Simulation summary

Calculations on Au4Ti (space group I4/m) (biaxial ε∥ = +2.4%, (110) plane) with DFT (LDA) yield a ΔE vs. the undeformed cell of 12.21 meV per atom and a ⟨σ∥⟩ (tension positive) of 4.902 GPa.
With optPBE-vdW, we obtain for B19 RhMo (space group Pmma) a volume per atom of 14.9 Å^3/atom.
With DFT (LDA), we obtain for HfSc3Ni2 (space group Fmm2) an electronic density of states near the Fermi level (within about 0.2 eV) of 1.638 states/eV per atom.
With DFT-HSE06, we obtain for AlCuBaSi2 (space group I-4m2) (uniaxial [001] strain of +1.6%) a lowest optical-branch frequency at the BZ center (negative for an imaginary mode) of -26.91 cm^-1.
Calculations on HgAg2SiS3Te (space group Cm) with r2SCAN+D3(BJ)-ATM yield a formation enthalpy of -0.37 eV atom⁻¹.
Calculations on Ti4TaV3Mn2 (space group Amm2) (+2% uniaxial strain along [100]) with DFT-r2SCAN yield a lattice constant a of 4.431 Å, a lattice parameter b of 4.308 Å, a lattice parameter c of 15.30 Å, a mass density of 7.221 g/cm³, a mean distance to the closest neighbouring atom of 2.544 Å and a shortest V–X distance (X in the first shell) of 2.472 Å.
With DFT (LDA), we obtain for CsFr2H3 (space group I4/mmm) a harmonic mean of the directional hole effective masses of 0.546 m₀.
With rVV10, we obtain for ScGeSe3 (space group Cmc21) a formation enthalpy of -0.90 eV atom⁻¹.
With DFT (LDA), we obtain for Ti2SSeTe2 (space group P3m1) an electronic density of states near the Fermi level (within about 0.2 eV) of 0.464 states/eV per atom.
With DFT-r2SCAN, we obtain for GaFeMn2 (space group P4/mmm) (remark: doubtful: it relaxed to a cell whose proportions differ from the given one's by over 8%) a formation enthalpy of -0.12 eV atom⁻¹.
With MACE-MPA-0 (machine-learned potential), we obtain for PtIr2Cu3 (space group P-6m2) (on the lattice of PtNi2Cu3) (remark: without LO-TO splitting) an ω_max(Γ) of 274 cm^-1.
Calculations on VScO4 (space group Cmcm) (constrained to the AlVO4 lattice) with r2SCAN0 yield a computed band-gap energy of 5.36 eV. Measurements on unstrained VScO4 (I41/amd) find an optical gap of 3.49 eV (77 K, lowest band of the luminescence excitation spectrum).
With DFT-PBEsol, we obtain for NiSr (space group P6_3/mmc) a computed band-gap energy of 0.00 eV.
With DFT-PBEsol, we obtain for InGa2Al2As5 (space group I-4m2) (+3% uniaxial strain along [110]) a lowest optical-branch frequency at the BZ center (negative for an imaginary mode) of 49.29 cm^-1.
With DFT-r2SCAN, we obtain for BaAuIn2Ge (space group I4mm) (on the lattice of BaAuAl2Ge) an intrinsic resistivity at 300 K of 17.1 μΩ·cm.
With PBEsol+DMFT, we obtain for Ti2MnFeRu4 (space group I4/mmm) a highest long-lived on-site d-electron moment in the paramagnetic (PM) phase of 3.268 μ_B and a maximum short-time (τ = 0) d-shell moment of 3.510 μ_B.
Calculations on Ge4S7O (space group P1) with DFT-PBEsol yield a formation enthalpy of -0.43 eV atom⁻¹.
Calculations on Ca2CdP2 (space group P3m1) with DFT-r2SCAN yield a harmonic mean of the directional hole effective masses of 0.419 m₀.
Calculations on SnHf2 (space group Cmmm) ((100)-plane biaxial strain: +2%, cell clamped out of plane) with DFT-HSE06 yield an electronic density of states near the Fermi level (within about 0.2 eV) of 0.545 states/eV per atom, a ΔE vs. the undeformed cell of 12.68 meV per atom and a ⟨σ∥⟩ (tension positive) of 4.465 GPa.
Calculations on chalcopyrite ZnSiP2 (biaxial ε∥ = +1%, (001) plane) with DFT-r2SCAN yield a volume per atom of 19.1 Å^3/atom.
Calculations on CsLiZrF6 (space group P312) with DFT-r2SCAN (remark: without LO-TO splitting) yield an ω_max(Γ) of 576 cm^-1.
Calculations on TaBaNO2 (space group P4mm) with DFT-r2SCAN yield a volume per atom of 14.3 Å^3/atom.
With TM, we obtain for Cd2Pb3SeTe4 (space group R-3m) a formation enthalpy of -0.38 eV atom⁻¹.
Calculations on WCa3O6 (space group P2_1/c) (sheared by +1.5% between the [100] and [010] axes) with DFT-PBEsol (remark: without LO-TO splitting) yield an ω_max(Γ) of 799 cm^-1. When unstrained WCa3O6 (P21/c) is measured, the highest zone-centre phonon is 811 cm⁻¹ (powder, Raman).
Calculations on ZnSr2 (space group I4/mcm) with DFT-r2SCAN yield a mass density of 3.451 g/cm³, a mean distance to the closest neighbouring atom of 3.442 Å, a lattice constant a of 7.952 Å, a lattice parameter c of 7.324 Å and a mean bond length between the Zn site and its 10 nearest neighbours of 3.486 Å.
Calculations on BaCa2Te3 (space group P-3m1) with DFT-r2SCAN (remark: without LO-TO splitting) yield an ω_max(Γ) of 211 cm^-1.
Calculations on SrC2-II (space group C2/c) with DFT-HSE06 yield a lattice constant a of 7.055 Å, a lattice parameter b of 4.463 Å, a lattice parameter c of 7.712 Å, a mass density of 3.199 g/cm³, a mean distance to the closest neighbouring atom of 1.751 Å and a lattice angle β of the conventional cell of 107.3 deg. In the lab, SrC2 (C2/c) shows a = 7.045, b = 4.468, c = 7.684 Å (powder X-ray diffraction, on the paper's own axes). In the lab, SrC2 (I4/mmm) shows a density of 3.19 g/cm³ (pycnometry).
With DFT-HSE06, we obtain for NiCoLaAs2 (space group I-4m2) (uniaxial [001] strain of -3%, laterally clamped) a net magnetization of 0.41 Bohr magnetons per atom.
With GAM, we obtain for Fe4Cs2Se3S (space group Amm2) a volume per atom of 21.9 Å^3/atom.
Calculations on AuPt5 (space group P4/mmm) ((001)-plane biaxial strain: +2.4%, cell clamped out of plane) with DFT-r2SCAN yield a lowest optical-branch frequency at the BZ center (negative for an imaginary mode) of 35.75 cm^-1.
Calculations on InAl4As3Bi2 (space group Imm2) with DFT-r2SCAN yield a mass density of 5.249 g/cm³, a mean distance to the closest neighbouring atom of 2.579 Å, a lattice constant a of 4.264 Å, a lattice parameter b of 4.265 Å, a lattice parameter c of 30.11 Å and a mean bond length between the Bi site and its 4 nearest neighbours of 2.700 Å.
Calculations on cubic perovskite FeSrO3 ((110)-plane biaxial strain: +3%, cell clamped out of plane) with rVV10 yield a net magnetization of 0.70 Bohr magnetons per atom. Measurements on unstrained FeSrO3 (Pm-3m) find a saturation moment per atom of 0.7 μB (in a saturating field, 4 K, pulsed-field magnetization along [111]).